Compound, Symmetry, System, Functional, Remark, Result, observed
Sn₄STe₃, Pm, -, SevenNet-l3i5 (machine-learned potential), -, softest optical mode frequency at q = 0 (negative if unstable) 34.20 1/cm, -
TaGaP, P6̄2m, -, DFT (PBEsol), -, N(E) within ~0.2 eV of EF 0.459 states/eV per atom, -
BeTiCTe, I212121, -, r2SCAN meta-GGA, -, N(E) within ~0.2 eV of EF 0.527 states/eV per atom, -
berndtite (tin disulfide), P3̄m1, -, PET-OMat-S+D3(BJ) (machine-learned potential), -, bulk modulus B0 38 GPa, "bulk modulus = 29 GPa (berndtite, single crystal, isothermal, linear P-V fit to 5 GPa, static compression)"
Ir₂Pt₂GeSi₃, Pm, -, vdW-DF, -, N(E) within ~0.2 eV of EF 0.144 states/eV per atom, -
InAlPAs, Pmm2, at 1 GPa, SCAN, -, cell volume per atom 24 Å³/atom, -
Ti₂RuCu, P4mm, -, DFT (PBEsol), -, in-plane ρλ product 10.49 10⁻¹⁶ Ω m²; c-axis resistivity scaling figure of merit (ρ0λ) 8.650 10⁻¹⁶ Ω m², -
Mo₂S₃Se, P3m1, -, PBE+D3(BJ), -, second-order elastic constant C33 66.27 GPa; second-order elastic constant C44 21.56 GPa; Voigt-Reuss-Hill Poisson ratio ν_VRH 0.205, -
AlScO₃, P3m1, -, DFT (PBEsol), -, cell volume per atom 11 Å³/atom, "AlScO3 (Pnma): volume = 9.30 Å³/atom (293 K, diffraction)"
Ga2ScBN4, Cm, -, MACE-MPA-0 (machine-learned potential), -, formation enthalpy -0.7 eV/atom, -
MgSnSSe, P-6m2, at 6 GPa, rev-vdW-DF2, -, cell volume per atom 26 Å³/atom, -
BaCaMg₄As₄, P2/m, "-2.4% biaxial strain in the (001) plane, other dimensions held", DFT (PBEsol), doubtful, static dielectric constant 16, -